First-principles data

orthorhombic Li5CrI8 in Cmmm, No. 65
functional: r2SCAN+U+rVV10
shear modulus: 12.6 GPa
Young's modulus: 31.1 GPa
Poisson ratio: 0.23
density: 4.48 g/cm³
hydrostatic bulk modulus: 19.3 GPa
universal anisotropy index: 0.07

tetragonal Ti4AgZn5 in P4/mmm, No. 123
functional: r2SCAN
shear modulus: 61.5 GPa
Young's modulus: 156 GPa
Poisson ratio: 0.27
density: 6.75 g/cm³
hydrostatic bulk modulus: 114 GPa
universal anisotropy index: 0.86

hexagonal potassium octafluorotantalate in P63mc, No. 186
functional: r2SCAN
shear modulus: 14.3 GPa
Young's modulus: 37.5 GPa
Poisson ratio: 0.31
density: 4.09 g/cm³
hydrostatic bulk modulus: 32.6 GPa
universal anisotropy index: 0.09

cubic Ce3ThO8 in Pm-3m, No. 221
functional: r2SCAN
shear modulus: 79.8 GPa
Young's modulus: 210 GPa
Poisson ratio: 0.32
density: 7.87 g/cm³
hydrostatic bulk modulus: 192 GPa
universal anisotropy index: 0.82

orthorhombic CuScZrSe4 in Imma, No. 74
functional: r2SCAN
shear modulus: 29.4 GPa
Young's modulus: 77.7 GPa
Poisson ratio: 0.32
density: 5.25 g/cm³
hydrostatic bulk modulus: 71.8 GPa
universal anisotropy index: 0.30

tetragonal DyIr2Si2 in I4/mmm, No. 139
functional: r2SCAN
shear modulus: 116 GPa
Young's modulus: 289 GPa
Poisson ratio: 0.25
density: 12.3 g/cm³
hydrostatic bulk modulus: 190 GPa
universal anisotropy index: 0.15

monoclinic In2SnSbTe4 in P2/m, No. 10
functional: r2SCAN+rVV10
shear modulus: 21.8 GPa
Young's modulus: 56.5 GPa
Poisson ratio: 0.29
density: 6.61 g/cm³
hydrostatic bulk modulus: 45.3 GPa
universal anisotropy index: 2.7

tetragonal SmCr2Si2 in I4/mmm, No. 139
functional: r2SCAN
shear modulus: 71.4 GPa
Young's modulus: 173 GPa
Poisson ratio: 0.21
density: 5.89 g/cm³
hydrostatic bulk modulus: 98.8 GPa
universal anisotropy index: 0.39

tetragonal ZnIn2SnP4 in I-42m, No. 121
functional: r2SCAN
shear modulus: 38.2 GPa
Young's modulus: 97.1 GPa
Poisson ratio: 0.27
density: 4.62 g/cm³
hydrostatic bulk modulus: 70.6 GPa
universal anisotropy index: 0.60

orthorhombic Ba4Pd3Si in Pmm2, No. 25
functional: r2SCAN
shear modulus: 9.6 GPa
Young's modulus: 25.9 GPa
Poisson ratio: 0.35
density: 5.87 g/cm³
hydrostatic bulk modulus: 26.5 GPa
universal anisotropy index: 1.1

calcium-ferrite-type CaCr2O4
functional: r2SCAN+U
shear modulus: 115 GPa
Young's modulus: 288 GPa
Poisson ratio: 0.25
density: 4.82 g/cm³
hydrostatic bulk modulus: 193 GPa
universal anisotropy index: 0.08
expt.: density 4.87 g/cm³ (β), bulk modulus 183 GPa (295 K, synchrotron X-ray diffraction to 16.2 GPa)

Ce2W3O12 in C2/c
functional: r2SCAN+U
shear modulus: 31.5 GPa
Young's modulus: 81.4 GPa
Poisson ratio: 0.29
density: 6.69 g/cm³
hydrostatic bulk modulus: 65.2 GPa
universal anisotropy index: 0.56
expt.: density 6.77 g/cm³ (298 K)

cubic BaCuSi in P213, No. 198
functional: r2SCAN
shear modulus: 25.9 GPa
Young's modulus: 67.1 GPa
Poisson ratio: 0.30
density: 5.25 g/cm³
hydrostatic bulk modulus: 54.9 GPa
universal anisotropy index: 0.09

hexagonal Laves phase HoOs2
functional: r2SCAN
shear modulus: 49.5 GPa
Young's modulus: 139 GPa
Poisson ratio: 0.40
density: 17.1 g/cm³
hydrostatic bulk modulus: 230 GPa
universal anisotropy index: 0.07

orthorhombic BaGaN in Cmcm, No. 63
functional: r2SCAN
shear modulus: 27.6 GPa
Young's modulus: 70.9 GPa
Poisson ratio: 0.29
density: 5.39 g/cm³
hydrostatic bulk modulus: 52.4 GPa
universal anisotropy index: 1.1

Mg2GeSiN4 in Pmn21
functional: r2SCAN
shear modulus: 92.7 GPa
Young's modulus: 236 GPa
Poisson ratio: 0.27
density: 3.83 g/cm³
hydrostatic bulk modulus: 174 GPa
universal anisotropy index: 0.61

Ca2Zn3InAl4 in P-4m2
functional: r2SCAN
shear modulus: 41.7 GPa
Young's modulus: 102 GPa
Poisson ratio: 0.23
density: 4.10 g/cm³
hydrostatic bulk modulus: 63.0 GPa
universal anisotropy index: 0.07

triclinic Nb12MoO33 in P1, No. 1
functional: r2SCAN
shear modulus: 68.2 GPa
Young's modulus: 180 GPa
Poisson ratio: 0.32
density: 4.53 g/cm³
hydrostatic bulk modulus: 169 GPa
universal anisotropy index: 1.0

monoclinic RbCrIO6 in C2, No. 5
functional: r2SCAN
shear modulus: 23.1 GPa
Young's modulus: 61.3 GPa
Poisson ratio: 0.32
density: 4.20 g/cm³
hydrostatic bulk modulus: 45.4 GPa
universal anisotropy index: 3.7

Y3Mg3Cu2Zn in P-62m
functional: r2SCAN
shear modulus: 26.2 GPa
Young's modulus: 68.8 GPa
Poisson ratio: 0.31
density: 4.51 g/cm³
hydrostatic bulk modulus: 61.3 GPa
universal anisotropy index: 1.5

monoclinic V2Se9 in C2/c, No. 15
functional: r2SCAN+rVV10
shear modulus: 7.9 GPa
Young's modulus: 20.9 GPa
Poisson ratio: 0.32
density: 4.98 g/cm³
hydrostatic bulk modulus: 17.6 GPa
universal anisotropy index: 10

Zr3NiRu2 in P4/mmm
functional: r2SCAN
shear modulus: 72.4 GPa
Young's modulus: 190 GPa
Poisson ratio: 0.31
density: 8.69 g/cm³
hydrostatic bulk modulus: 171 GPa
universal anisotropy index: 0.20

monoclinic lithium hexahydroxostannate in P21/c, No. 14
functional: r2SCAN
shear modulus: 26.0 GPa
Young's modulus: 65.8 GPa
Poisson ratio: 0.26
density: 3.07 g/cm³
hydrostatic bulk modulus: 46.0 GPa
universal anisotropy index: 0.43

MnPtSe4 in P2/m
functional: r2SCAN+rVV10
shear modulus: 20.7 GPa
Young's modulus: 51.4 GPa
Poisson ratio: 0.24
density: 7.28 g/cm³
hydrostatic bulk modulus: 17.6 GPa
universal anisotropy index: 7.2